Q: What does DFT-PBEsol give for the iron oxide FeO (space group Fm3̄m, cubic) (+4.5% [111] uniaxial strain)?
A: The N(E) within ~0.2 eV of EF is 0.683 states/eV per atom, the average Fermi velocity is 2.831 10⁵ m/s, the DOS spin polarization near EF is -91.24 %, the maximum site-projected spin moment is 3.603 μ_B, the ΔE vs. the undeformed cell is 5.889 meV per atom and the σ (uniaxial, tension positive) is 4.277 GPa.
In experiments on FeO (Fm-3m), the ordered moment is 4.03 μB (for Fe, for the composition Fe₀.₉₉O, at 8 K, by neutron diffraction, on a powder).

Q: What does DFT-PBEsol give for the barium strontium ruthenium oxide BaSrRu₂O₆ (space group Amm2, orthorhombic) (+2.4% isotropic strain within the (001) plane)?
A: The N(E) within ~0.2 eV of EF is 0.618 states/eV per atom, the ΔE vs. the undeformed cell is 13.93 meV per atom and the mean biaxial stress (tension positive) is 7.699 GPa.

Q: What does DFT-PBEsol give for SSe₂TeZn₄ (space group Pm, monoclinic) (+0.75% isotropic strain within the (010) plane)?
A: The atomic volume is 23.0 Å^3/atom.

Q: What does DFT-PBEsol give for the Th-Fe-Al compound ThFe₄Al₈ (space group I4/mmm, tetragonal) ([110] axis strained by +1.5%, remaining dimensions unchanged)?
A: The total magnetic moment per atom is 0.40 μ_B/atom.